Simulation summary

Ca2Rh6GaSnGe2 in P-6m2; SevenNet-0 (machine-learned potential); modulus of rigidity (Hill average) 40.58 GPa; VRH Young's modulus 110.6 GPa; stiffness matrix element C11 166.5 GPa; stiffness matrix element C12 101.7 GPa; stiffness matrix element C13 116.6 GPa; stiffness matrix element C33 238.2 GPa
tetragonal Cu₂TlAlTe₄ in I4̄2m, #121; r²SCAN; lowest ω_opt(Γ) (< 0 if imaginary) 44.20 cm^-1; direction-averaged lattice contribution to the thermal conductivity at 300 K 5.406 W/m·K; κph(300 K) perpendicular to the c axis 5.771 W/m·K; c-axis κ_lat at 300 K 4.675 W/m·K; mean phonon thermal conductivity κph at 300 K, excluding phonon-isotope scattering 5.467 W/m·K
rhombohedral TiZn₃Ga₃ in R3̄m, #166; WC (remark: doubtful: it includes the strain energy of another functional's geometry); heat of formation -0.22 eV/atom
tetragonal FeNiSi₂ in P4/mmm, #123; HSE06; mean atomic volume 10.8 Å³/atom
BaSr3Ca4Sb4 in Amm2; r²SCAN; maximum phonon frequency at Γ (simulation cell) 227.2 cm^-1; enthalpy of mixing ΔH_mix from the I4/mmm end members SrCaSb and BaCaSb 5.337 meV atom⁻¹
MAX-phase Zr₂InN, ε_biax = +1% in the (112̄0) plane; r²SCAN; strain along the (112̄0) plane normal -0.631 %
monoclinic ordered GeS₀.₆Te₀.₄ in C2/m, #12; AK13; electron effective mass 0.19 m0
ZrAgZnIn in Cmm2; PBEsol; N(E) within ~0.4 eV of EF 0.462 states/eV per atom; maximum phonon frequency at Γ (simulation cell) 203.9 cm^-1
bismite (Bi₂O₃), ε_biax = -0.8% in the (001) plane; B3LYP; calculated band gap 3.80 eV; vs lab value: unstrained Bi2O3 (α, monoclinic, P21/c): band gap = 2.8 eV
tetragonal ordered LaOCl₀.₅I₀.₅ in P4mm, #99; MACE-MPA-0 (machine-learned potential); mean atomic volume 22.9 Å³/atom
rock-salt SrO, ε_biax = +1.2% in the (110) plane; HSE12s; calculated Eg^dir 5.103 eV; vs lab value: unstrained SrO (NaCl type, Fm-3m): smallest direct gap = 5.79 eV (single crystal, 2 K, direct gap at X point)
trigonal Rb₂SnH₆ in P3̄m1, #164, constrained to the K₂SnH₆ lattice; r²SCAN; calculated band gap 1.78 eV
hexagonal CaCuB in P6̄m2, #187; PBEsol; calculated band gap 0.00 eV
tetragonal Li₂CoSnS₄ in I4̄2m, #121; r²SCAN+rVV10; heat of formation -0.96 eV/atom
monoclinic Mg₄Pt₃AuGa₂ in C2, #5, ε_biax = +3% in the (001) plane; r²SCAN; maximum distance from Mg to its first-shell neighbors 3.373 angstrom; strain along the (001) plane normal -2.678 %
Cu2O in Pn-3m, +3% shear strain between [110] and [001]; r²SCAN; lowest ω_opt(Γ) (< 0 if imaginary) 70.49 cm^-1
Be4ZnS5 in R3m; TM; calculated band gap 2.52 eV
rhombohedral As₂Te₃, ε_biax = +0.8% in the (0001) plane; r²SCAN+rVV10; calculated Eg^dir 0.220 eV; vs lab value: unstrained As2Te3 (C2/m): band gap = 1.0 eV (298 K)
monoclinic Cu₃AsTe₂Se₂ in C2, #5; r²SCAN+D3(BJ)-ATM; N(E) within ~0.2 eV of EF 0.288 states/eV per atom
OsAs4 in C2221; PBEsol; lowest ω_opt(Γ) (< 0 if imaginary) 94.35 cm^-1
B2NP in I-42d, at 3 GPa; HSE06; calculated band gap 3.43 eV
trigonal Nb₅WC₃N₃ in P3m1, #156; LDA; mean atomic volume 10.4 Å³/atom
trigonal NaCaLuF₆ in P3, #143; PBEsol; mean atomic volume 11.8 Å³/atom
PtGe in R-3m; PBEsol; mean atomic volume 17.3 Å³/atom; vs lab value: PtGe (Pnma): volume = 16.14 Å³/atom (diffraction)